How well do first-principles methods describe K5In3F14 (P4/mnc)?

Volume
- calculated, r2SCAN meta-GGA: 16.85 Å³/atom
- measured: 16.90 Å³/atom (113 K, diffraction)